DFT results

Rh₃La₄As₂Te₂ (Imm2) by DFT (PBE) → atomic volume 25 A^3/atom
RhOsSb₅Se (P1) by HSE06 hybrid DFT → theoretical E_g (direct) 0.32 eV
LiLa₂RuO₆ (lithium lanthanum ruthenium oxide) (P2₁/c) by r2SCAN meta-GGA → maximum magnetic moment on an individual atom 1.55 Bohr magnetons, magnetization 0.00 T, energy change from FM to the most stable non-FM ordering -16 meV per magnetic atom [expt.: ordered moment = 2.2 μB (for Ru, give or take 0.2, by neutron diffraction)]
ScAlAs₂ (scandium aluminum arsenide) (I4̄2d) by HSE06 hybrid DFT → theoretical E_g 2.0 eV
Np₂Se₃S₂ (P4₂/mcm) by r2SCAN meta-GGA → atomic volume 22 A^3/atom
stannite-type GaZn₂CuSe₄ by r2SCAN meta-GGA → electronic dielectric permittivity ε_el (r2SCAN meta-GGA) 7.61
FeNa₂IO₆ (R3) by r2SCAN meta-GGA → atomic volume 12 A^3/atom
Li₃EuCu₅ intermetallic (R32) by r2SCAN meta-GGA → density 5.83 g/cc, ΔE vs. competing phases 38 meV per atom, atomization energy per atom 2.97 eV atom⁻¹, DOS at the Fermi level 0.43 per eV per atom
zinc telluride (ZnTe) (Pm3̄n) by r2SCAN+rVV10 → density 4.53 g/cc, ΔE vs. competing phases 192 meV per atom, atomization energy per atom 2.44 eV atom⁻¹ [expt.: ZnTe (F-43m): cohesive energy = 2.31 eV per atom (Born-Haber cycle); ZnTe (zincblende, F-43m): density = 5.636 g/cm³]
CoNi₄Si (cobalt nickel silicide) (Amm2) by r2SCAN meta-GGA → magnetization M 0.5 Bohr magnetons per atom
TbErCl₆ (terbium erbium chloride) (P3̄) by r2SCAN meta-GGA → atomic volume 24 A^3/atom
Fe₃Ga₂Ge₃ (iron gallium germanide) (P4̄n2) by r2SCAN meta-GGA → magnetization M 0.0 Bohr magnetons per atom
TaNi₃ intermetallic (P4/mmm) by r2SCAN meta-GGA → E_f -0.3 eV atom⁻¹
CoTeO₄ (P4̄2₁m) by r2SCAN+rVV10 → maximum magnetic moment on an individual atom 2.56 Bohr magnetons, magnetization 0.00 T, magnitude of the spin polarisation of the Fermi-level density of states 0.0 %, energy change from FM to the most stable non-FM ordering -27.2 meV per magnetic atom
Cu₂IO₆ (P2) by r2SCAN+rVV10 → density 6.18 g/cc, ΔE vs. competing phases 62 meV per atom, atomization energy per atom 3.43 eV atom⁻¹, DOS at the Fermi level 0.10 per eV per atom
Ba₃Y₂WO₉ (barium yttrium tungsten oxide) (P3̄m1) by r2SCAN meta-GGA → magnetization M 0.0 Bohr magnetons per atom
CsNaSnTe5 (I4/mcm) by r2SCAN meta-GGA → E_f -0.6 eV atom⁻¹
FrCs₃Cl₄ (francium cesium chloride) (Im3̄m) by HSE06 hybrid DFT → theoretical E_g (direct) 6.48 eV
black phosphorus (P) (Cmce) by DFT (PBE) → atomic volume 21 A^3/atom [expt.: volume = 19.03 Å³/atom (293 K, diffraction)]
M-ytterbium tantalate by HSE06 hybrid DFT → theoretical E_g 4.6 eV
Li₂PdF₆ (lithium palladium fluoride) (P4₂/mnm) by r2SCAN meta-GGA → E_f -2.3 eV atom⁻¹
Na₂LiSb (sodium lithium antimonide) (P6₃/mmc) by r2SCANh → atomic volume 26 A^3/atom
LaAuCd₂ intermetallic (Cmcm) by r2SCAN meta-GGA → E_f -0.6 eV atom⁻¹
Lu₂B₄O₁₂C₂ (P1̄) by HSE06 hybrid DFT → theoretical E_g (direct) 5.05 eV